Calculated properties

r2SCAN gives LaCu3Cr4O12 in Im-3 a maximum atomic magnetic moment μ_max of 2.11 Bohr magnetons, a magnetization of 0.00 T and a FM stabilisation energy against the most favourable competing order of -158 meV per magnetic atom. In the lab, LaCu3Cr4O12 (Im-3) shows an ordered moment of 1.6 μB (for Cr, 5 K, neutron powder diffraction). r2SCAN+rVV10 gives holmium manganite (HoMnO3) in Pnma (remark: 4f moments left out) a maximum atomic magnetic moment μ_max of 3.23 Bohr magnetons, a magnetization of 0.00 T and a FM stabilisation energy against the most favourable competing order of -7 meV per magnetic atom. r2SCAN gives Ba3FeTa2O9 in P-3m1 a maximum atomic magnetic moment μ_max of 3.43 Bohr magnetons and a magnetization of 0.00 T. r2SCAN+rVV10 predicts that AgPd2F5 in C2/m has a maximum atomic magnetic moment μ_max of 1.36 Bohr magnetons, a magnetization of 0.00 T and a FM stabilisation energy against the most favourable competing order of -3 meV per magnetic atom. r2SCAN+U gives Ba15SrCu8O24 in C2 a maximum atomic magnetic moment μ_max of 0.50 Bohr magnetons and a magnetization of 0.00 T. r2SCAN predicts that FeHf2Ge2 in C2/m has a maximum atomic magnetic moment μ_max of 2.05 Bohr magnetons, a magnetization of 0.00 T, an absolute value of the spin polarization at EF of 0.00 % and a FM stabilisation energy against the most favourable competing order of -86 meV per magnetic atom. r2SCAN+rVV10 predicts that Ni2CoSc8 in C2/m (remark: the magnetic order is undecided) has a maximum atomic magnetic moment μ_max of 1.03 Bohr magnetons, a magnetization of 0.01 T, an absolute value of the spin polarization at EF of 21 % and a FM stabilisation energy against the most favourable competing order of 0.0 meV per magnetic atom. r2SCAN+rVV10 gives LuMgCrS4 in Imma a maximum atomic magnetic moment μ_max of 2.79 Bohr magnetons, a magnetization of 0.00 T and a FM stabilisation energy against the most favourable competing order of -6 meV per magnetic atom. r2SCAN gives OsZr15O32 in P1 (remark: the magnetic order is undecided) a maximum atomic magnetic moment μ_max of 0.94 Bohr magnetons, a magnetization of 0.04 T and a FM stabilisation energy against the most favourable competing order of 0.0 meV per magnetic atom. r2SCAN predicts that AlCo6Fe5 in Immm has a maximum atomic magnetic moment μ_max of 3.10 Bohr magnetons, a magnetization of 2.11 T, an absolute value of the spin polarization at EF of 48 % and a FM stabilisation energy against the most favourable competing order of 194 meV per magnetic atom. r2SCAN gives V4TaHf in F-43m (remark: the magnetic order is undecided) a maximum atomic magnetic moment μ_max of 0.30 Bohr magnetons, a magnetization of 0.24 T, an absolute value of the spin polarization at EF of 57 % and a FM stabilisation energy against the most favourable competing order of 0.0 meV per magnetic atom. r2SCAN+rVV10 gives AlSc2 in P63/mmc a maximum atomic magnetic moment μ_max of 0.31 Bohr magnetons, a magnetization of 0.14 T, an absolute value of the spin polarization at EF of 52 % and a FM stabilisation energy against the most favourable competing order of 8 meV per magnetic atom. r2SCAN+rVV10 gives RuCd24Hg7Te32 in P-42m a maximum atomic magnetic moment μ_max of 1.30 Bohr magnetons and a magnetization of 0.01 T. HSE06 predicts that MoPd23Sr8O32 in I-4m2 (remark: the magnetic order is undecided) has a maximum atomic magnetic moment μ_max of 1.31 Bohr magnetons and a magnetization of 0.04 T. r2SCAN+rVV10 gives SnCoDy in Pnma (remark: 4f moments left out) a maximum atomic magnetic moment μ_max of 1.58 Bohr magnetons, a magnetization of 0.00 T, an absolute value of the spin polarization at EF of 0.00 % and a FM stabilisation energy against the most favourable competing order of -64 meV per magnetic atom. r2SCAN gives U4Na3O12 in Im-3 (remark: the magnetic order is undecided) a maximum atomic magnetic moment μ_max of 0.69 Bohr magnetons, a magnetization of 0.00 T and an absolute value of the spin polarization at EF of 0.00 %. r2SCAN gives TiHfN in P3m1 a maximum atomic magnetic moment μ_max of 0.09 Bohr magnetons, a magnetization of 0.07 T and an absolute value of the spin polarization at EF of 19 %. HSE06 gives FeZn2SbO6 in R3 a maximum atomic magnetic moment μ_max of 4.04 Bohr magnetons, a magnetization of 0.00 T and a FM stabilisation energy against the most favourable competing order of -9 meV per magnetic atom. r2SCAN gives Cd3Re(H2PO3)8·4H2O in P1 (remark: the magnetic order is undecided) a maximum atomic magnetic moment μ_max of 0.55 Bohr magnetons, a magnetization of 0.02 T and a FM stabilisation energy against the most favourable competing order of 0.0 meV per magnetic atom. r2SCAN+rVV10 predicts that Ti2Ge in I4/mmm has a maximum atomic magnetic moment μ_max of 0.57 Bohr magnetons, a magnetization of 0.00 T, an absolute value of the spin polarization at EF of 0.00 % and a FM stabilisation energy against the most favourable competing order of -10 meV per magnetic atom. PBEsol predicts that YNbSi in P4/nmm (remark: the magnetic order is undecided) has a maximum atomic magnetic moment μ_max of 0.16 Bohr magnetons, a magnetization of 0.10 T, an absolute value of the spin polarization at EF of 4 % and a FM stabilisation energy against the most favourable competing order of 2 meV per magnetic atom. r2SCAN predicts that Ga4Co2V in R-3m has a maximum atomic magnetic moment μ_max of 1.20 Bohr magnetons, a magnetization of 0.00 T, an absolute value of the spin polarization at EF of 0.00 % and a FM stabilisation energy against the most favourable competing order of -37 meV per magnetic atom. r2SCANh gives 3R-cuprous ferrite (remark: the magnetic order is undecided) a maximum atomic magnetic moment μ_max of 3.99 Bohr magnetons and a magnetization of 0.00 T. Experimentally, it has an ordered moment of 4.4 μB (delafosite, for Fe) and a saturation moment per atom of 1.25 μB (delafossite, rhombohedral, powder, in a saturating field, 8 K, pulsed-field magnetization). r2SCAN predicts that AgHf12Sn3O32 in P1 (remark: the magnetic order is undecided) has a maximum atomic magnetic moment μ_max of 0.34 Bohr magnetons, a magnetization of 0.02 T and a FM stabilisation energy against the most favourable competing order of 0.0 meV per magnetic atom.